DFT results

At the r2SCAN level, Sn<sub>2</sub>CuAuPt<sub>4</sub> [Amm2] (lattice fixed to that of Ni<sub>4</sub>AuCuSn<sub>2</sub>) shows an electron-phonon coupling constant λ of 0.333 and a mean free path l<sub>e</sub> of conduction electrons at 300 K of 12.34 nm. Experimentally, MgGeO3 (R-3) has a highest zone-centre phonon of 722 cm⁻¹ (powder, Raman and infrared spectroscopy). At the PET-OMat-S (machine-learned potential) level, MgGeO<sub>3</sub> [R32] (remark: without LO-TO splitting) shows an ω<sub>max</sub>(Γ) of 683 1/cm. According to PBEsol, InZnPtRh [Pmmm] (remark: without LO-TO splitting) has an ω<sub>max</sub>(Γ) of 226 1/cm. At the PBEsol level, CuCaP [P6<sub>3</sub>/mmc] shows a V/N of 17.8 A^3/atom.